compound & symmetry & case & theory & remark & result & lab value \\
\hline
CoSe & P63/mmc & - & DFT-PBE & doubtful: it includes the strain energy of another functional's geometry & formation energy from the elements 0.04 eV atom⁻¹ & formation enthalpy -14.6 kcal/mol (298 K) \\
monoclinic CdHgZn$_2$Se$_2$S$_2$ & Pm, #6 & - & DFT-PBEsol & - & cell volume per atom 23.6 Å3/atom & - \\
MgGeAs2 & I-42d & - & DFT-r2SCAN & - & formation energy from the elements -0.37 eV atom⁻¹ & - \\
La2SO6 & C2/c & (001) surface, 15.9 Å film & DFT-PBE & doubtful: it includes the strain energy of another functional's geometry & surface energy per unit area 0.83 J/m^2 & - \\
cubic cuprous oxide & Pn$\bar{3}$m, #224 & - & DFT-PBEsol & - & unit-cell parameter a 4.224 Å; mass per unit volume 6.306 g/cc; average distance from each atom to its closest neighbor 1.829 Å; closest atom–atom distance 1.829 Å & a = 4.27 Å, density 6 g/cm³ (293 to 298 K) \\
triclinic In$_6$GaAs$_7$ & P1, #1 & neutral In-site vacancy (site 1 of 6), supercell size: 28 atoms & DFT-PBE & - & computed gap between the highest occupied and lowest unoccupied levels 0.000 eV & - \\
MnP-type NiSi & Pnma & (100) surface, 7.6 Å film & DFT-r2SCAN & - & E$_{vac}$ − E$_F$ 4.88 eV & NiSi (Pnma): work function 4.82 eV \\
tetragonal TaRuCoAl & P4mm, #99 & (110) facet, 4.4 Å thick film & DFT-PBE & doubtful & DOS within ~0.2 eV of E$_F$ 0.908 states/eV per atom & - \\
rhombohedral GaAlO$_3$ & R3c, #161 & - & DFT-PBE & - & computed VBM–CBM gap 3.87 eV & GaAlO3 (alloy, R-3c): band gap 6.45 eV (film, XPS energy-loss onset) \\
monoclinic SiGe$_2$S$_6$ & C2, #5 & - & DFT-PBE & - & computed VBM–CBM gap 1.58 eV & - \\
tetragonal LiSc & P4/nmm, #129 & (100) facet, 6.4 Å thick film & DFT-PBEsol & - & E$_{vac}$ − E$_F$ 2.99 eV & - \\
trigonal GeBiSb$_3$Te$_7$ & P3m1, #156 & neutral Sb antisite on the Te site (site 7 of 7), supercell size: 36 atoms & rev-vdW-DF2 & - & computed gap between the highest occupied and lowest unoccupied levels 0.000 eV & - \\